We ran r2SCAN+D3 on cubic spinel germanium nitride and found that its unit cell dimension a is 8.191 angstrom. In experiments on Ge3N4 (Fd-3m), a = 8.213 Å (γ, spinel).
We ran PBE on EuKS<sub>4</sub>Si (space group P2<sub>1</sub>) and found that its spin magnetic moment of Eu is 6.37 μB.
When tetrahedrite Cu<sub>12</sub>S<sub>13</sub>Sb<sub>4</sub> is calculated with OFR2, the magnetization M is 0.00 μB/atom.
When Eu<sub>2</sub>W<sub>3</sub>O<sub>12</sub> (europium(III) tungstate) (space group C2/c) is calculated with LDA, the V/N is 13.2 Å3/atom. Experiment gives it a volume of 13.89 Å³/atom (diffraction).
We ran vdW-DF2 on xenotime terbium phosphate and found that its stiffness matrix element C33 is 333 GPa, its stiffness matrix element C44 is 67.5 GPa and its stiffness matrix element C66 is 16.8 GPa.
When cubic nickel oxide is calculated with r2SCAN+D3 (remark: D3 may have made this false), the TO phonon frequency at Γ is 391 cm-1. Experimentally, NiO (Fm-3m) has a zone-centre TO phonon of 390 cm⁻¹ (rock-salt, far-IR reflectance).
When epsilon-iron monosilicide is calculated with PBE+D3, the stiffness matrix element C33 is 427 GPa, the stiffness matrix element C44 is 168 GPa and the stiffness matrix element C66 is 168 GPa. As measured, it has a C44 of 125.2 GPa (single crystal, 300 K).
When O<sub>11</sub>Pr<sub>2</sub>Te<sub>4</sub> (space group C2/c) is calculated with SCAN, the unit cell dimension a is 12.716 angstrom, the b-axis length is 5.253 angstrom, the cell parameter along the c axis is 16.405 angstrom and the angle between the a and c axes is 105.61 deg.
We ran HISS on BFe<sub>2</sub>O<sub>12</sub>P<sub>3</sub> (space group P6<sub>3</sub>/m) (on the r2SCAN+U structure) and found that its calculated min. direct gap is 5.17 eV.
We ran r2SCAN+U+rVV10 with independent particles and HSE06's gap, where absorption reaches 1 per μm on TiOBr (space group Pmmn) (on the r2SCAN+U+rVV10 structure) (remark: by direct transitions alone, 0.79 eV above the indirect gap) and found that its calculated optical bandgap is 2.99 eV. As measured, it has an optical gap of 2.0 eV (roughly, between 4 and 300 K, by optical transmittance, on a single crystal).
We ran optB88-vdW on CdGe<sub>2</sub>Na<sub>2</sub>Se<sub>6</sub> (space group Cc) and found that its unit cell dimension a is 7.590 angstrom, its b-axis length is 13.345 angstrom, its cell parameter along the c axis is 12.251 angstrom and its angle between the a and c axes is 98.25 deg.
We ran r2SCAN+D4 on monoclinic copper germanium sulfide and found that its longitudinal acoustic velocity (v<sub>L</sub>) is 5.45 km s⁻¹, its transverse acoustic velocity is 2.86 km s⁻¹ and its Debye characteristic temperature is 360 K. In experiments on Cu2GeS3 (Cc), the longitudinal speed of sound is 5.66 km/s (298 K, ultrasonic) and the Debye temperature is 254 K (300 K).
When T′-neodymium cuprate is calculated with revPBE (remark: the same as without the splitting, since it is a metal in revPBE), the highest zone-center phonon frequency with LO-TO splitting is 481 cm-1.
When LaP<sub>12</sub>Ru<sub>4</sub> (space group Im-3) is calculated with r2SCAN0, the ΔH<sub>f</sub> is -0.92 eV/atom.
When HoVO<sub>4</sub> (holmium orthovanadate) (space group I4<sub>1</sub>/amd) is calculated with rVV10, the V/N is 13.5 Å3/atom. In experiments on it, the volume is 12.98 Å³/atom (diffraction).
We ran rev-vdW-DF2 on α-Na2B4O7 (space group P-1) and found that its V/N is 11.3 Å3/atom. Experimentally, it has a volume of 11.34 Å³/atom (298 K, diffraction).